Simulation summary

With PBEsol, we obtain for Cu4S3O in I-42m a volume of 15.4 A^3/atom. With optB88-vdW, we obtain for PdAu2Sn4 in R-3m a volume of 24.8 A^3/atom. With HSE06, we obtain for Ag2Cu3Zn in P4/mmm a lowest optical phonon frequency at Γ (imaginary shown as negative) of 76.41 cm-1. With AM05, we obtain for Si5C3SnGe in Cm (remark: doubtful: it includes the strain energy of another functional's geometry) an energy relative to the composition-weighted average of Si5C3Ge2 and Si5C3Sn2 in their Imm2 forms of 7.657 meV/atom. With HSE06, we obtain for NaCl2 in I4/mmm a density ρ of 1.814 g cm⁻³, a mean NN distance of 2.526 Å, a length of lattice vector a of 3.942 Å, a length of lattice vector c of 22.12 Å and a mean bond length between the Na site and its 5 nearest neighbours of 2.796 Å. Calculations on In2Si4O11 in P-1 with r2SCAN+rVV10 yield a calculated electronic band gap of 2.74 eV. Calculations on Mg2CoZn2Cu in C2/m with vdW-DF3-opt2 yield a volume of 14.4 A^3/atom. Calculations on Y5ScWO12 in P1 with r2SCAN+rVV10 (remark: doubtful) yield a CBM effective mass of 4.09 m_0. Calculations on CuAuSn in F-43m with HSE06 yield a formation enthalpy of -0.03 eV atom⁻¹. Calculations on ordered HgS0.8Te0.2 in I-4 with HSE06 yield a calculated Eg (direct) of 0.226 eV. With SevenNet-0 (machine-learned potential), we obtain for Zn2ZrO4 in Imma a B0 of 138 GPa. With PBEsol, we obtain for HfSi in Fm-3m a volume of 18.6 A^3/atom. As measured, HfSi (Pnma) has a volume of 16.97 Å³/atom (diffraction). Calculations on TaCr2 in Fd-3m (+1.5% biaxial strain in the (111) plane) with PET-OMat-S (machine-learned potential) yield a volume of 14.1 A^3/atom. Experiment gives unstrained TaCr2 (P63/mmc) a volume of 14.11 Å³/atom (diffraction). Calculations on IrCu2Al3 in Cmmm with r2SCAN yield a formation enthalpy of -0.51 eV atom⁻¹. Calculations on CsRbGa2O4 in I-4 with PBEsol yield a mean clamped-ion dielectric constant of 3.491, a long-wavelength refractive index n∞ averaged over polarisation directions of 1.869 and a birefringence n∥ − n⊥ relative to the optic axis of -0.028. Calculations on Li2BeGeSe4 in I-4 with PBEsol yield a CBM effective mass of 0.64 m_0.